* Sc5Sb4Se in Immm, orthorhombic, using the Sc5Sb4S cell parameters: r2SCAN average nearest-neighbor distance 2.864 Å, ⟨d_NN⟩ (Se site, 6-fold coordination) 2.838 Å
* TaRbCs2S2Se2 in Cmm2, orthorhombic: r2SCAN volume 38 A^3/atom
* Y8P4TeSe3 in Imm2, orthorhombic, at 2 GPa: SG4 average DOS within approximately ±0.4 eV of the Fermi level 0.348 states/eV per atom
* MnYC2 in Cmcm, orthorhombic, magnetic moments in a 90° spiral: PBEsol volume 12 A^3/atom
* LaCoO3 in Imma, at 6 GPa: PBEsol average DOS within approximately ±0.2 eV of the Fermi level 0.725 states/eV per atom, spin polarization around the Fermi energy -57.65 %, largest atomic spin magnetic moment 0.881 μ_B
* Ga4P3As in R3m: r2SCAN+D3(BJ) average ε_∞ 9.802, mean long-wavelength refractive index 3.131
* InGaS2 in P3m1, on the lattice of InGaSe2: r2SCAN+D3(BJ) bulk modulus B 11 GPa
* PuNTe in P4/nmm, tetragonal, biaxial ε_∥ = +1%, (001) plane: PBEsol magnetic moment per atom 1.2 μB/atom
* BaMgAgGa in R3m: PET-OMAD-S (machine-learned potential) volume 28 A^3/atom
* Ni2PtCo3FeMn in P2/m, monoclinic, biaxial ε_∥ = +2.4%, (001) plane: PBEsol volume 12 A^3/atom
* CaSr3O in Pm-3m, cubic: PBEsol average DOS within approximately ±0.2 eV of the Fermi level 0.596 states/eV per atom, G_VRH 11.88 GPa, aggregate Young's modulus Y (VRH) 31.27 GPa, stiffness matrix element C11 32.32 GPa, stiffness matrix element C12 26.38 GPa, stiffness matrix element C44 26.99 GPa
* vanadium disulfide in Pa-3, cubic: r2SCAN (remark: doubtful: it includes the strain energy of another functional's geometry) energy relative to the 1T phase -36.95 meV/atom
* CuPd2Sc3 in P-3m1, trigonal, using the Sc3Au2Cu cell parameters: HISS average DOS within approximately ±0.4 eV of the Fermi level 0.528 states/eV per atom
* GaNiTlF6 in P312, trigonal: r2SCAN bulk modulus B 48 GPa
* C4H15B11Br6Pb in P-1, triclinic: r2SCAN+rVV10 calculated band gap E_g 4.1 eV
* Ga2Au2Co in P3m1, trigonal: OFR2 average DOS within approximately ±0.2 eV of the Fermi level 0.572 states/eV per atom, spin polarization around the Fermi energy -28.79 %, largest atomic spin magnetic moment 0.963 μ_B
* RbNa5As2 in Immm: HSE06 formation energy -0.4 eV per atom
* tetragonal dimolybdenum boride: PBEsol volume 12 A^3/atom; vs expt.: volume 12.15 Å³/atom (diffraction)
* Cd2TeCl2 in P-3m1: rev-vdW-DF2 formation energy -0.8 eV per atom
* GaAuSc in P-6m2, hexagonal: PBEsol (remark: doubtful: two programs disagree under PBEsol) refractive index at 193 nm 1.282
* IrY4O3 in Cmmm, orthorhombic: TM (remark: doubtful: it includes the strain energy of another functional's geometry) formation energy -2.2 eV per atom
* RbNa2AgO2 in I4/mmm: PBEsol formation energy -1.0 eV per atom
* ZnPbMg2Te4 in Pm, monoclinic: TPSSh calculated band gap E_g 1.2 eV
* PdV2Si2 in P4/mbm, tetragonal, biaxial ε_∥ = -0.75%, (001) plane: MGGAC average DOS within approximately ±0.2 eV of the Fermi level 0.841 states/eV per atom
* Pd4AuCuSn2 in Pmmm, -3% biaxial strain in the (001) plane: r2SCAN volume 16 A^3/atom
* Al10NiCo3Ti2 in Amm2, orthorhombic, [010] axis strained uniaxially by -1.6%: r2SCAN+rVV10 calculated band gap E_g 0.0 eV
* Pt7Ti in Fm-3m, cubic: r2SCAN average DOS within approximately ±0.2 eV of the Fermi level 1.016 states/eV per atom
* RuPt3 in P4/nmm, at 2.5 GPa: PBEsol average DOS within approximately ±0.2 eV of the Fermi level 1.270 states/eV per atom
* L12 trinickel aluminide, biaxial ε_∥ = +2%, (001) plane: LDA average DOS within approximately ±0.2 eV of the Fermi level 1.105 states/eV per atom, average band velocity magnitude at E_F 2.135 10⁵ m/s, spin polarization around the Fermi energy -19.08 %, largest atomic spin magnetic moment 0.159 μ_B; vs expt.: unstrained Ni3Al (cubic Cu3Au type (L1_2), Pm-3m): ordered moment 0.075 μB (for Ni, magnetisation)
* silver dicyanamide in Pnma, orthorhombic, at 8 GPa: HSE06 calculated band gap E_g 4.5 eV
* Ga3In3P5As in P3m1, trigonal, [1-100] axis strained uniaxially by +2%: WC calculated minimum direct band gap 0.401 eV
* Ba2CN2H2 in P-3m1, trigonal: AM05 stiffness matrix element C13 28.64 GPa, stiffness matrix element C33 67.83 GPa, stiffness matrix element C44 2.35 GPa, ν_VRH 0.402, polycrystalline longitudinal elastic wave velocity v_l 3.757 km/s, S-wave velocity of the polycrystalline material 1.522 km/s